| compound | space group | system | functional | result | experiment |
|---|---|---|---|---|---|
| IrPtW2 | Pmmm | - | LAK | D(E) averaged from about 0.2 eV below to about 0.2 eV above EF 0.509 states/eV per atom; ⟨vF⟩ 5.066 10⁵ m/s | - |
| NiGaO3 | P63/mmc | on the lattice of MnGaO3 | SCAN | D(E) averaged from about 0.2 eV below to about 0.2 eV above EF 0.268 states/eV per atom; spin polarization around the Fermi energy 100 %; largest single-site spin moment (m_max) 1.153 μ_B | - |
| FeS3U | Cmcm | - | WC | D(E) averaged from about 0.2 eV below to about 0.2 eV above EF 1.270 states/eV per atom; spin polarization around the Fermi energy 89.73 %; largest single-site spin moment (m_max) 1.713 μ_B | - |
| Cr2FeNi2Pt | P4mm | - | PBEsol+SOC | D(E) averaged from about 0.2 eV below to about 0.2 eV above EF 1.101 states/eV per atom; largest single-site spin moment (m_max) 2.549 μ_B; magnitude of the largest atomic orbital magnetic moment 0.067 μ_B | - |
| Co4SnU | F-43m | +1% uniaxial strain along [111] | HSE06 | D(E) averaged from about 0.2 eV below to about 0.2 eV above EF 0.534 states/eV per atom; E_strained − E_unstrained 0.966 meV atom⁻¹; σ (uniaxial, tension positive) 2.263 GPa | - |
| FeSiZr | P4/nmm | on the lattice of LuFeSi | PBEsol | D(E) averaged from about 0.2 eV below to about 0.2 eV above EF 0.488 states/eV per atom; GH 74.07 GPa; Young's modulus E in the Hill approximation 180.3 GPa; elastic constant C11 210.8 GPa; elastic constant C12 61.62 GPa; elastic constant C13 56.86 GPa | - |
| C4SiTa2Zr | P3m1 | - | r²SCAN | D(E) averaged from about 0.2 eV below to about 0.2 eV above EF 0.570 states/eV per atom; GH 64.80 GPa; Young's modulus E in the Hill approximation 174.3 GPa; elastic constant C11 301.5 GPa; elastic constant C12 121.3 GPa; elastic constant C13 144.7 GPa | - |
| Cu7Hg3 | C2/m | +3% uniaxial strain along [001], other dimensions held | r²SCAN | D(E) averaged from about 0.2 eV below to about 0.2 eV above EF 0.269 states/eV per atom; σ (uniaxial, tension positive) 4.046 GPa | - |
| GaLa6Pb2 | Amm2 | - | vdW-DF3-opt2 | D(E) averaged from about 0.2 eV below to about 0.2 eV above EF 1.054 states/eV per atom | - |
| TaW5 | P4/mmm | -2% biaxial strain in the (001) plane | SG4 | D(E) averaged from about 0.2 eV below to about 0.2 eV above EF 0.397 states/eV per atom; E_strained − E_unstrained 22.71 meV atom⁻¹; mean in-plane stress σ∥ (positive = tensile) -11.65 GPa | - |
| rock-salt InAs | Fm-3m | on the lattice of InP | HSE06 | D(E) averaged from about 0.2 eV below to about 0.2 eV above EF 0.423 states/eV per atom; ⟨vF⟩ 9.452 10⁵ m/s; GH 41.50 GPa; Young's modulus E in the Hill approximation 111.4 GPa; elastic constant C11 235.8 GPa; elastic constant C12 57.80 GPa | unstrained InAs (F-43m): shear modulus = 29.5 GPa (isotropic average of measured elastic constants), Young's modulus = 74 GPa |
| BiNiPd6 | P4/mmm | +2% uniaxial strain along [001], other dimensions held | PBEsol | D(E) averaged from about 0.2 eV below to about 0.2 eV above EF 1.462 states/eV per atom; spin polarization around the Fermi energy -43.70 %; largest single-site spin moment (m_max) 0.749 μ_B; MAE per unit volume (positive for easy-axis anisotropy) -0.579 MJ/m³; mL (most magnetic element) 0.100 μ_B; E_strained − E_unstrained 3.571 meV atom⁻¹ | - |
| Al6Ru2Ta | Fmmm | - | r²SCAN | D(E) averaged from about 0.2 eV below to about 0.2 eV above EF 0.744 states/eV per atom | - |
| Ga4SbSe3 | I4/mmm | - | r2SCAN+SOC | D(E) averaged from about 0.2 eV below to about 0.2 eV above EF 0.328 states/eV per atom | - |
| Ag2Ba | P6/mmm | - | HSE06 | D(E) averaged from about 0.2 eV below to about 0.2 eV above EF 0.304 states/eV per atom; ⟨vF⟩ 8.126 10⁵ m/s | - |
| Ga2Ti | Cmmm | -2.4% uniaxial strain along [010] | r²SCAN | D(E) averaged from about 0.2 eV below to about 0.2 eV above EF 0.352 states/eV per atom; E_strained − E_unstrained 5.052 meV atom⁻¹; σ (uniaxial, tension positive) -4.096 GPa | - |